{"compound": "BaCaTi2O6", "space_group": "Fm-3m", "system": "on the lattice of BaSrTi2O6", "method": "BLYP", "calculated energy gap [eV]": 1.85}
{"compound": "trigonal Au5Pd3Sn8", "space_group": "P-3m1", "system": "+0.75% biaxial strain in the (0001) plane", "method": "r²SCAN", "calculated energy gap [eV]": 0.00}
{"compound": "WMoSe4", "space_group": "P-3m1", "measured": "Mo0.5W0.5Se2 (monolayer, P63/mmc): optical gap = 1.57 eV (monolayer, 300 K, photoluminescence)", "method": "GFN1-xTB (tight binding)", "calculated energy gap [eV]": 0.97}
{"compound": "orthorhombic AlGaN4Y2", "space_group": "Cmmm", "method": "GGA-PBEsol", "calculated energy gap [eV]": 0.60}
{"compound": "CsCl-type ClTl", "measured": "band gap = 3.22 eV (indirect)", "method": "GW (G0W0 from PBE)", "calculated energy gap [eV]": 3.42}
{"compound": "tetragonal C2SiSn", "space_group": "P-4m2", "method": "r2SCAN+rVV10", "calculated energy gap [eV]": 1.37}
{"compound": "orthorhombic Pb3STe2", "space_group": "Cmcm", "method": "PBEsol0", "calculated energy gap [eV]": 1.26}
{"compound": "MgCd3Se4", "space_group": "Amm2", "system": "-1.5% uniaxial strain along [100]", "method": "HSE06@PBE", "calculated energy gap [eV]": 1.64}
{"compound": "FeCoPdMn", "space_group": "Pmmm", "method": "GGA-PBE", "calculated energy gap [eV]": 0.00}
{"compound": "rhombohedral AlGaNP", "space_group": "R3m", "system": "at 2.5 GPa", "method": "PBE0", "calculated energy gap [eV]": 0.92}
{"compound": "cubic GeTe", "measured": "GeTe (R3m): optical gap = 0.5 eV", "method": "r²SCAN", "calculated energy gap [eV]": 0.16}
{"compound": "hexagonal Li2Pt", "space_group": "P6_3/mmc", "method": "optB88-vdW", "calculated energy gap [eV]": 0.00}